Within LDA, an orthorhombic MoFe<sub>2</sub>B<sub>4</sub>(0 0 1) slab [No. 71] (film thickness 12.5 Å) is found to have a total magnetic moment per atom of 0.3 μ_B/atom.
Within PBEsol, a rhombohedral CoNi(10-10) slab [No. 166] (film thickness 3.5 Å) is found to have a total magnetic moment per atom of 1.2 μ_B/atom.
orthorhombic Fe<sub>2</sub>CoNi [No. 51] was studied in MS2, where its total magnetic moment per atom equals 1.9 μ_B/atom.
Na4MnNiCl8 [P2/m] was studied in revPBE, where its total magnetic moment per atom equals 0.5 μ_B/atom.
Within PBE, a cubic RuAg<sub>2</sub>(1 1 1) slab [No. 225] (film thickness 10.8 Å) is found to have a total magnetic moment per atom of 0.7 μ_B/atom.
orthorhombic Fe<sub>2</sub>SeTe [No. 59] was studied in LDA, where its total magnetic moment per atom equals 0.7 μ_B/atom.
Within PBE, Fe3Co3NiPd2 [P31m] is found to have a total magnetic moment per atom of 1.6 μ_B/atom.
orthorhombic CrSnO<sub>4</sub> [No. 65] was studied in PBEsol, where its total magnetic moment per atom equals 0.3 μ_B/atom.
Experiment gives Ni (Fm-3m) a saturation moment per atom of 0.6 μB (bulk). Within PBEsol, face-centered cubic Ni is found to have a total magnetic moment per atom of 0.6 μ_B/atom.
A (110)-oriented slab of CoFe (roughly 8 Å in thickness, outermost Fe sites occupied by Ga) was studied in PBE, where its total magnetic moment per atom equals 1.3 μ_B/atom.
Within optB86b-vdW, a hexagonal CoCu(11-20) slab [No. 187] (film thickness 5.0 Å) is found to have a total magnetic moment per atom of 0.9 μ_B/atom.
Within PBEsol, trigonal TiCoGe [No. 157] is found to have a total magnetic moment per atom of 0.0 μ_B/atom.
Within PBEsol, cubic CoTi [No. 221] (remark: doubtful) is found to have a total magnetic moment per atom of 0.4 μ_B/atom.
Within PBE, CaCu5-type LaNi<sub>5</sub> is found to have a total magnetic moment per atom of 0.2 μ_B/atom.
a rhombohedral MnCoS<sub>2</sub>(11-20) slab [No. 166] (film thickness 6.8 Å) was studied in PBEsol (remark: doubtful), where its total magnetic moment per atom equals 0.5 μ_B/atom.
Measurements on Fe0.5Ni0.5 (alloy, Fm-3m) find a saturation moment per atom of 1.69 μB (experimental value quoted from Swartzendruber et al.). NiFe [P4/mmm] was studied in RPBE, where its total magnetic moment per atom equals 1.6 μ_B/atom.
A two-dimensional (2D) nanosheet of monoclinic SnNbVS<sub>6</sub> [No. 8] (1 layer thick) was studied in LDA, where its total magnetic moment per atom equals 0.1 μ_B/atom.
Within WC, a cubic Mn<sub>3</sub>Ge(1 1 1) slab [No. 221] (film thickness 8.3 Å) is found to have a total magnetic moment per atom of 1.4 μ_B/atom.
Within PBE, the (101) surface of CuAl2-type CrSb2 [I4/mcm] (4.3 Å film) is found to have a total magnetic moment per atom of 1.3 μ_B/atom.
Within r2SCAN, Fe2CoPd [P4/mmm] is found to have a total magnetic moment per atom of 2.1 μ_B/atom.
The (101) surface of BaCo2As2 [I4/mmm] (11.1 Å film) was studied in r2SCAN (remark: doubtful), where its total magnetic moment per atom equals 0.1 μ_B/atom.
Within PBEsol, the (111) surface of L12 Ni3Fe [Pm-3m] (4.0 Å film) is found to have a total magnetic moment per atom of 1.2 μ_B/atom.
tetragonal VMoCo<sub>2</sub>Si<sub>2</sub> [No. 115] was studied in PBE, where its total magnetic moment per atom equals 0.0 μ_B/atom.
hexagonal HfZrMn<sub>4</sub> [No. 186] was studied in PBE, where its total magnetic moment per atom equals 0.4 μ_B/atom.
Within PBEsol, an orthorhombic WFeCo<sub>2</sub>P<sub>2</sub>(1 0 0) slab [No. 31] (film thickness 5.4 Å) is found to have a total magnetic moment per atom of 0.1 μ_B/atom.
In the lab, EuO (Fm-3m) shows a saturation moment per atom of 3.35 μB (NaCl type, 0 K). rock-salt EuO was studied in PBE, where its total magnetic moment per atom equals 3.5 μ_B/atom.
The (111) surface of bcc Fe [Im-3m] (12.1 Å film) was studied in PBEsol, where its total magnetic moment per atom equals 2.3 μ_B/atom.
Within r2SCAN, the (100) surface of Co3B [Pnma] (7.6 Å film) is found to have a total magnetic moment per atom of 1.1 μ_B/atom.
a hexagonal HfFe<sub>6</sub>Ge<sub>6</sub>(10-11) slab [No. 191] (film thickness 11.3 Å) was studied in PBEsol (remark: not the ground state), where its total magnetic moment per atom equals 0.7 μ_B/atom.
Within PBEsol, a (010)-oriented slab of Fe<sub>2</sub>Co (thickness ≈ 8 Å, indexed as {110} in the underlying cubic cell) is found to have a total magnetic moment per atom of 2.3 μ_B/atom.
Within HSE06, ScLaBiFeO6 [R3] (remark: not the ground state) is found to have a total magnetic moment per atom of 0.5 μ_B/atom.
Within r2SCAN, the (0001) facet of CuMgO3 [R-3] (film thickness 18.2 Å) is found to have a total magnetic moment per atom of 0.2 μ_B/atom.